Simulation summary

| formula | symmetry | system | expt. | method | remark | result |
|---|---|---|---|---|---|---|
| B2 cobalt aluminide | - | on the lattice of CoFe | - | r2SCAN | - | electronic density of states near the Fermi level (within about 0.2 eV) 0.403 states/eV per atom; avg. Fermi velocity v_F 3.430 10⁵ m/s; DOS spin polarization near E_F 60.13 %; maximum local spin moment 0.166 Bohr magnetons |
| Na6MnAs3P | P63mc | - | - | PBE | - | enthalpy of formation -0.33 eV atom⁻¹ |
| NbTi3Si2Ge2 | Pmmm | +2% uniaxial strain along [001] | - | PBEsol | - | volume 15.2 A^3/atom |
| CaMg2As2 | P-3m1 | +1.6% biaxial strain in the (0001) plane | - | PET-OMat-S+D3(BJ) (machine-learned potential) | - | min. optical phonon freq. at Γ (imag. as negative) 110.2 1/cm |
| Lu4P2O3 | P-6m2 | - | - | PBE | - | volume 17.2 A^3/atom |
| Mg3Zn2O5 | R-3m | - | - | SevenNet-l3i5 (machine-learned potential) | - | volume 9.9 A^3/atom |
| CrCoZnSi | F-43m | at 6 GPa | - | PBE | - | cell parameter a 5.734 angstrom; theoretical density 7.201 g cm⁻³; mean nearest-neighbour (NN) spacing 2.483 angstrom; mean distance d_avg of the 8 nearest atoms from the Cr site 2.483 angstrom |
| Sr2Ag5Cd5 | P-6m2 | - | - | PBE | - | volume 24.0 A^3/atom |
| LuGa2AlO6 | R3 | - | - | WC | - | calculated band-gap energy 3.12 eV |
| molybdenum sulfide selenide | P-3m1 | -1% uniaxial strain along [11-20] | - | r2SCAN+D3(BJ) | - | strain energy per atom 1.285 meV per atom; uniaxial stress σ (positive in tension) -2.040 GPa |
| TaNbRu6 | P4/mmm | +3.6% shear strain between [001] and [110] | - | PET-OMAD-S (machine-learned potential) | - | strain energy per atom 9.377 meV per atom; shear stress 5.838 GPa |
| TeSe2 | P43212 | +2% biaxial strain in the (110) plane, other dimensions held | - | HSE03 | doubtful: the step to a band edge, which was taken from another method's bands, may not hold here | calculated smallest valence-to-conduction band gap at the same k-point 1.425 eV |
| Ag5CuSn2 | Pmm2 | -4.5% uniaxial strain along [100], other dimensions held | - | PBE | - | electronic density of states near the Fermi level (within about 0.2 eV) 0.275 states/eV per atom |
| PtSeTe | P3m1 | - | - | rev-vdW-DF2 | - | electronic density of states near the Fermi level (within about 0.2 eV) 0.344 states/eV per atom; avg. Fermi velocity v_F 5.211 10⁵ m/s |
| tungsten disulphide | - | nanosheet, +2% uniaxial strain in its plane, at right angles to a shortest lattice vector, other dimensions held | - | Stillinger-Weber (force field) | - | min. optical phonon freq. at Γ (imag. as negative) 275.7 1/cm |
| Mo4S2Se3Te3 | Pm | +0.75% uniaxial strain along [100] | - | LDA | - | calculated band-gap energy 0.00 eV |
| Y2GaScP4 | P3m1 | at 3 GPa | - | PBE | - | cell parameter a 4.518 angstrom; cell length c 11.16 angstrom; theoretical density 3.504 g cm⁻³; mean nearest-neighbour (NN) spacing 2.566 angstrom; average first-shell bond length around the P site 2.638 angstrom |
| cotunnite-type calcium fluoride | - | -3% uniaxial strain along [010] | unstrained CaF2 (Fm-3m): smallest direct gap = 12.1 eV (far-UV reflectance) | HSE06@PBE | - | calculated smallest valence-to-conduction band gap at the same k-point 10.09 eV |
| CsAs4F13 | I-4 | - | a = 9.568, c = 6.726 Å (200 K, diffraction) | PBEsol | - | cell length c 6.692 angstrom; theoretical density 3.681 g cm⁻³; mean nearest-neighbour (NN) spacing 1.876 angstrom |
| CdHgBe2Te4 | P3m1 | - | - | HSE06+D3(BJ) | - | calculated smallest valence-to-conduction band gap at the same k-point 1.473 eV |
| Sn2S3Se | P3m1 | - | - | PBE+D3(BJ) | doubtful: it relaxed to a cell whose proportions differ from the given one's by over 8% | volume 22.3 A^3/atom |
| Ti2GeSi3 | C222 | +2.4% uniaxial strain along [001] | - | PBE | - | electronic density of states near the Fermi level (within about 0.4 eV) 0.379 states/eV per atom; strain energy per atom 6.371 meV per atom; uniaxial stress σ (positive in tension) 6.063 GPa |
| Ti3W4 | Fmmm | +0.8% uniaxial strain along [001] | - | PBE | - | cell parameter a 3.158 angstrom; unit-cell parameter b 4.544 angstrom; cell length c 32.06 angstrom; theoretical density 12.69 g cm⁻³; mean nearest-neighbour (NN) spacing 2.743 angstrom; shortest Ti nearest-neighbour distance 2.750 angstrom |
| Ru2CuAl | Pmn21 | +4.5% biaxial strain in the (001) plane, other dimensions held | - | PET-OMAD-S (machine-learned potential) | - | strain energy per atom 70.54 meV per atom; average in-plane stress (tensile positive) 17.81 GPa |